Computed values

At the DFT-r2SCAN level, chromium tantalum selenide (CrTa₂Se₄) (C2/m) shows a mean atomic volume of 19.8 Å³ per atom. According to DFT-r2SCAN, RbZn4As3 (R-3m) has a mean atomic volume of 22.5 Å³ per atom. Experimentally, RbZn4As3 (P4/mmm) has a volume of 22.52 Å³/atom (200 K, diffraction). At the r2SCAN+U level, V₃O₅F (C2/m) shows a mean atomic volume of 10.2 Å³ per atom. According to DFT-r2SCAN, Y8In2Ga (C2/m) has a mean atomic volume of 29.1 Å³ per atom. At the r2SCAN+U+rVV10 level, Tl3MnIn3I8 (R-3m) shows a mean atomic volume of 43.0 Å³ per atom. According to DFT-r2SCAN, rubidium strontium plutonium oxide (Rb₂SrPuO₄) (P2/m) has a mean atomic volume of 18.6 Å³ per atom. According to DFT-r2SCAN, strontium iron niobium nitride (SrFeNb₂N₄) (Cmcm) has a mean atomic volume of 11.9 Å³ per atom. At the DFT-r2SCAN level, Ge11Si18P3 (P1) shows a mean atomic volume of 20.9 Å³ per atom. According to DFT-r2SCAN, intermetallic Sc₄MgAg₅ (P4/mmm) has a mean atomic volume of 19.6 Å³ per atom. At the DFT-r2SCAN level, intermetallic CaNiPt₂ (R3̄m) shows a mean atomic volume of 17.0 Å³ per atom. According to DFT-r2SCAN, intermetallic Rh₅Pd (P4/mmm) has a mean atomic volume of 13.9 Å³ per atom. According to DFT-r2SCAN, uranium ruthenium antimonide (URuSb₂) (P4/nmm) has a mean atomic volume of 22.9 Å³ per atom.